Calculated properties

* NiGa2S4 in P-3m1: HSE06 calculated band gap 2.09 eV; vs observed: optical gap 1.5 eV (trigonal layered, single crystal, reflectance with Kramers-Kronig analysis)